Compound, Symmetry, System, observed, Functional, Remark, Result
Ba2 O6 Pb1 Sn1, P4/mmm, -, -, SevenNet-l3i5 (machine-learned potential), -, V/N 15.7 Å3/atom
Al3 As2 B1 P2, P3m1, -, -, DFT-HSE06, -, theoretical minimum direct band gap 1.410 eV
Al2 Co1 Rh1, P4/mmm, -, -, AM05, -, magnetic moment 0.00 Bohr magnetons per atom
H2 Hg1 O4 Si1, Pmc2_1, -, -, DFT-PBEsol, -, average electron effective mass 0.31 m_e
Ga1 Ge2 Sb1 Te5, P3m1, "+3% biaxial strain in the (0001) plane, other dimensions held", -, DFT (LDA), doubtful, mean density of states in a window of roughly ±0.2 eV centred on EF 0.268 states/eV per atom
W3MoSe6Te2, Pm, -, -, DFT-PBEsol, doubtful: it includes the strain energy of another functional's geometry, heat of formation -0.49 eV per atom
C2 In1 Sc1 Zn1, P-4m2, -, -, PET-OMAD-S (machine-learned potential), -, V/N 15.1 Å3/atom
Al1 Mn1 Ru6, P4/mmm, -, -, DFT-r2SCAN, doubtful, mean density of states in a window of roughly ±0.2 eV centred on EF 0.934 states/eV per atom; spin polarization P close to the Fermi level -13.23 %; largest atomic spin magnetic moment 3.096 Bohr magnetons
In4 S2 Se1 Te1, -, sheet, -, DFT-PBEsol, doubtful, CBM depth below vacuum 4.21 eV
ZnGeCl6, R-3, -, -, MACE-MPA-0 (machine-learned potential), -, heat of formation -0.88 eV per atom
W3MoTe8, P-6m2, +3% biaxial strain in the (0001) plane, -, vdW-DF-cx, -, hole conductivity effective mass (directional harmonic mean) 1.059 m_e
Ag1 Al9 Ir1 Ru1, P4mm, -, -, MACE-MPA-0 (machine-learned potential), -, heat of formation -0.26 eV per atom
Bi1 Cu3, Fm-3m, -, -, DFT-PBE, -, mean density of states in a window of roughly ±0.2 eV centred on EF 0.346 states/eV per atom; average vF 7.827 10⁵ m/s
Ge2Bi2SeTe4, Cm, -, -, DFT-PBEsol, -, heat of formation -0.11 eV per atom
HgF (mercurous fluoride), I4/mmm, -, volume = 18.25 Å³/atom (diffraction), rev-vdW-DF2, -, V/N 18.8 Å3/atom
Ni1 O4 Y2, I4/mmm, -, -, WC, -, magnetic moment 0.10 Bohr magnetons per atom
SnS, -, sheet, -, DFT-PBEsol, -, theoretical minimum direct band gap 1.276 eV
Sc2AlN3, P-3m1, -, -, DFT (LDA), doubtful: the gap is so narrow that the bands may be inverted, average electron effective mass 0.28 m_e
TaP (tantalum phosphide), I4_1md, -2.4% uniaxial strain along [100], -, rSCAN, -, strain energy Es 8.194 meV atom⁻¹; tension-positive uniaxial stress -6.903 GPa
Al1 Au1 S2, P6_3/mmc, -, -, PBEsol+D3, -, compression modulus 91 GPa
galena (PbS), Fm-3m, +2.4% uniaxial strain along [111], "unstrained PbS (cubic, Fm-3m): a = 5.91 Å, density = 7.5 g/cm³", DFT-PBE, -, a-axis lattice constant 6.025 angstrom; mass per unit volume 7.270 g/cc; mean nearest-neighbor separation 3.013 angstrom; shortest S nearest-neighbour distance 3.013 angstrom; longest S bond length in the first coordination shell 3.013 angstrom; average transverse strain -0.773 %
Hg2 Mg1 S3, P3m1, -, -, DFT-PBEsol, -, heat of formation -0.58 eV per atom
ordered Hf0.5Zr0.5N, P4/mmm, -, -, PBEsol+SOC, -, mean density of states in a window of roughly ±0.2 eV centred on EF 0.310 states/eV per atom; average vF 9.960 10⁵ m/s
In3Al5P8, Cm, -, -, optB88-vdW, doubtful, average electron effective mass 0.36 m_e
PrBiTe2Cl2, P4mm, "+1% uniaxial strain along [110], other dimensions held", -, PBE+D3(BJ), "doubtful: the cells may be in different spin or electronic states, so their differences needn't come from the stated change", strain energy Es -19.75 meV atom⁻¹; tension-positive uniaxial stress 1.020 GPa
Ge1 Pt2 Si1 Ti2, P-4m2, -, -, DFT-r2SCAN, -, "c13 140.9 GPa; c33 238.0 GPa; c44 94.24 GPa; Poisson's ratio (Hill) 0.317; polycrystalline P-wave velocity 5.343 km/s; speed of sound (shear waves, polycrystal) 2.767 km/s"
N2 S2 Sc2 Zr1, P-6m2, -, -, DFT-r2SCAN, -, hole conductivity effective mass (directional harmonic mean) 0.283 m_e
Co1 Hf2 Ni3 Si4, C222, +0.75% biaxial strain in the (001) plane, -, SevenNet-0 (machine-learned potential), -, V/N 13.7 Å3/atom
r-boron nitride, -, -, "BN (hexagonal (layered), P63/mmc): smallest direct gap = 6.42 eV (film, 300 K, photocurrent excitation spectroscopy)", PBE0@PBE, -, theoretical minimum direct band gap 6.824 eV
Cu2 H2 O1 S1, Pm, -, -, DFT-PBE, doubtful, V/N 11.7 Å3/atom
Au1 Mn1 P1, P-62m, -, -, DFT-PBEsol, -, mass per unit volume 10.37 g/cc; mean nearest-neighbor separation 2.400 angstrom; a-axis lattice constant 6.749 angstrom; lattice constant c 3.445 angstrom; average of the 4 shortest interatomic distances from the Au site 2.514 angstrom
TiNbSi2, Pmmm, +3% uniaxial strain along [010], -, DFT-PBE, -, mean density of states in a window of roughly ±0.2 eV centred on EF 0.602 states/eV per atom; average vF 4.455 10⁵ m/s; strain energy Es 5.893 meV atom⁻¹; tension-positive uniaxial stress 3.783 GPa